First-principles data

According to evGW@r2SCAN, NOF (P2₁2₁2₁) (P = 4.5 GPa) (remark: doubtful: the cells may differ in a second way, such as a distortion that only some of them made, so their differences needn't come from the stated change) has a computed direct band gap of 6.787 eV.
Experimentally, Sb2S3 (Pnma) has a smallest direct gap of 1.72 eV (single crystal, direct, optical absorption). According to GW (G0W0@r2SCAN), stibnite (Sb₂S₃) (Pnma) has a computed direct band gap of 1.730 eV.
According to hybrid DFT (HSE06), YScO₄ (Cm) (P = 9 GPa) has a computed direct band gap of 5.762 eV.
Experimentally, HInO2 (Pmn21) has an optical gap of 3.7 eV (at an unstated temperature, by diffuse reflectance, on a powder). According to rSCAN, HInO₂ (R3m) has a computed direct band gap of 2.840 eV.